First-principles data

K2SI3Br3 (space group Fmm2), +2.4% biaxial strain in the (001) plane / M06-2X / calculated VBM–CBM gap 3.6 eV
MgAl10O16 (space group R3m) / LMBJ / calculated VBM–CBM gap 6.8 eV
AuAgCu2In2 (space group P3m1) / DFT-HSE06 / D(E) averaged from about 0.2 eV below to about 0.2 eV above EF 0.178 states/eV per atom
Nd2MnRePb2 (space group P-4m2) / PET-OMat-S (machine-learned potential) / isotropic shear modulus μ (Hill approximation) 20.43 GPa / Young's modulus E in the Hill approximation 55.68 GPa / elastic stiffness constant C11 108.0 GPa / elastic stiffness constant C12 43.60 GPa / elastic stiffness constant C13 48.13 GPa / elastic stiffness constant C33 112.4 GPa
Co7Ge (space group Pmm2) / AM05 / net magnetization 1.2 μB/atom
WNiCu (space group Cmmm) / DFT-PBEsol / mean atomic volume 13 A^3/atom
Mo3IrN (space group Pm-3m), at the lattice parameters of Cr3IrN / PET-OMat-S (machine-learned potential) / bulk modulus B 689 GPa
SrO2 (space group Pnma) / DFT-HSE06 / calculated VBM–CBM gap 4.5 eV
Rb2ScRuO6 (space group Fm-3m) / PBEsol+DMFT / maximum PM-phase persistent d-shell moment 0.375 μ_B / largest instantaneous d-shell magnetic moment 1.735 μ_B / mass enhancement factor 1.194
InMnOSe (space group P4/nmm) / DFT-r2SCAN / ρ 5.211 g/cm3 / mean distance to the closest neighbouring atom 2.375 Å / cell length a 4.054 Å / c 10.27 Å / avg. NN distance at the In site (8 neighbors) 2.936 Å
Co3Pd4Ni (space group Pmm2), -1% [010] uniaxial strain / DFT-PBEsol / D(E) averaged from about 0.2 eV below to about 0.2 eV above EF 1.166 states/eV per atom / spin polarization near the Fermi level -76.82 % / largest on-site spin moment 1.988 μ_B / strain energy 1.094 meV/atom / uniaxial stress σ (positive in tension) -2.843 GPa
Cd2MgS2Se (space group Imm2) / DFT-PBEsol / hole conductivity effective mass (directional harmonic mean) 0.385 m₀
Th2NAsO (space group P3m1) / DFT-r2SCAN / mean atomic volume 20 A^3/atom
Zr2SOH2Br2 (space group Pm) / HSE06+D3 / mean atomic volume 17 A^3/atom
CsNaTeSe (space group P3m1) / DFT-HSE06 / mean atomic volume 41 A^3/atom
Hg2Zn4SeTe5 (space group P3m1) / HSE12s / calculated VBM–CBM gap 0.7 eV
NiAg3O6 (space group Cmmm) / r2SCAN+rVV10 / mean atomic volume 12 A^3/atom
C8H12N4 (space group P-1) / PBEsol+D3 (remark: doubtful) / hole conductivity effective mass (directional harmonic mean) 9.200 m₀
vacancy-ordered double perovskite Cs2SnCl6 / DFT-r2SCAN / mean atomic volume 32 A^3/atom; vs expt.: volume 30.97 Å³/atom (diffraction)
V4TiC5 (space group R-3m), under biaxial strain of +2% in the (0001) plane, other dimensions fixed / DFT-HSE06 / calculated VBM–CBM gap 0.0 eV
BiF3 (space group P63/mmc) / r2SCANh / photon energy at which the absorption coefficient reaches 10 μm⁻¹ 6.678 eV / reflectance R at λ = 589 nm 9.203 % / refractive index at a wavelength of 589 nm 1.871 / extinction coefficient at 589 nm 0.000 / refractive index at a wavelength of 193 nm 2.613 / extinction coefficient at 193 nm 0.001; vs expt.: BiF3 (phase not stated): refractive index 1.64 (at 10000 nm)
MnNi10 (space group C2/m) / SevenNet-0 (machine-learned potential) / mean atomic volume 11 A^3/atom
Ag2NiSn (space group P4/nmm) / PET-OMat-S (machine-learned potential) / ΔEf 0.0 eV/atom
TlCrIO6 (space group C2), uud state / MGGAC / largest on-site spin moment 2.050 μ_B